DFT-PBE predicts that the (100) face of In₄GaBi₅ [I4̄m2, no. 119] (9.6 Å thick film) has a valence band maximum below the vacuum level of 4.11 eV.
When Al2O3 (phase not stated) is measured, the mean surface energy is 0.905 J/m² (face). DFT (LDA) predicts that the (100) face of theta-Al₂O₃ (22.9 Å thick film) (remark: doubtful: it includes the strain energy of another functional's geometry) has a surface formation energy of 0.94 J/m².
In the lab, HZn2AsO5 (Pnnm) shows a formation enthalpy of -1402 kJ/mol (powder, 298.15 K, acid-solution calorimetry in 5 N HCl). MACE-MPA-0 (machine-learned potential) predicts that paradamite (HZn₂AsO₅) has an E_f of -1.48 eV/atom.
DFT (LDA) gives TiVSiGe [Cm] (remark: doubtful: it includes the strain energy of another functional's geometry) an enthalpy of mixing ΔH_mix from the Pmm2 end members TiVGe₂ and TiVSi₂ of 11.52 meV/atom.
DFT-PBEsol gives Sn substituting for Al in B2 IrAl [Pm-3m] (1 in 16) a unit cell dimension a of 3.010 angstrom, a ⟨dNN⟩ (dopant site, 8-fold coordination) of 2.655 angstrom and a change in cell volume per atom of 1.952 %.
DFT-PBEsol predicts that SnGe4Si [Imm2] (remark: without LO-TO splitting) has a highest phonon wavenumber at q = 0 (without LO–TO splitting) of 365 cm⁻¹.
DFT-r2SCAN gives the (112̄0) face of GaAlAs₂ [R3m, no. 160] (8.0 Å thick film) a CBM depth below vacuum of 4.04 eV.
DFT-r2SCAN gives the (11-20) surface of Hg3S2Te [P3m1] (4.4 Å film) a surface formation energy of 0.11 J/m².